At the r2SCAN level, L12 MnNi3 ((001)-plane biaxial strain: -1.6%) shows a volume of 11.0 Å3/atom. In the lab, unstrained MnNi3 (Pm-3m) shows a volume of 11.60 Å³/atom (diffraction). According to HSE06, Ti2NbBi in P4/mmm has an incompressibility of 133 GPa. At the r2SCAN level, Hf3BN2 in Immm (-2.25% (001) biaxial strain, out-of-plane dimension fixed) shows a wavenumber of the lowest-lying optical phonon at the Brillouin zone centre (negative if imaginary) of 134.3 cm^-1. According to PBEsol, TiTa2C3 in Immm (lattice fixed to that of HfTa2C3) (remark: without LO-TO splitting) has an ω_max(Γ) of 625 cm^-1. At the HSE06 level, GeSn6C in P3m1 shows a volume of 28.4 Å3/atom. According to HSE06, Ti2VSi3 in Amm2 has a wavenumber of the lowest-lying optical phonon at the Brillouin zone centre (negative if imaginary) of 172.4 cm^-1. At the PBEsol level, ZnCdP4 in Pc (+3% shear strain between [010] and [001]) (remark: without LO-TO splitting) shows an ω_max(Γ) of 465 cm^-1. At the OFR2 level, Nb6C3N in R3 shows an electronic density of states near the Fermi level (within about 0.2 eV) of 0.535 states/eV per atom. At the r2SCAN level, NaScCdF6 in P3 (remark: without LO-TO splitting) shows an ω_max(Γ) of 475 cm^-1. At the PBEsol level, Cs2Li3H5 in C2/m (remark: without LO-TO splitting) shows an ω_max(Γ) of 1045 cm^-1. According to PBEsol, RbSnInBr6 in P312 (remark: doubtful) has a harmonic mean of the directional hole effective masses of 5.304 m_0. At the r2SCAN level, Sc4Au6CuAg in I4mm shows a wavenumber of the lowest-lying optical phonon at the Brillouin zone centre (negative if imaginary) of 45.62 cm^-1. According to rVV10, CaPb2Cl6 in C2/m has a conduction-band effective mass of 0.65 m_0. At the PBEsol level, Ga3AlPSb3 in Cm shows a polycrystalline shear modulus in the Voigt-Reuss-Hill approximation of 33.24 GPa, an aggregate Young's modulus Y (VRH) of 83.68 GPa, a Poisson's ratio (Hill) of 0.259, a Vickers hardness predicted by an empirical model of 5.019 GPa, a polycrystalline longitudinal sound velocity of 4.527 km s⁻¹ and a transverse elastic wave velocity in the polycrystal of 2.583 km s⁻¹. According to r2SCAN, Ti5Pd3 in P4/mmm has an enthalpy of formation of -0.47 eV per atom. According to HSE06, Mg2SnPbPAs3 in P1 has a theoretical bandgap energy of 0.95 eV.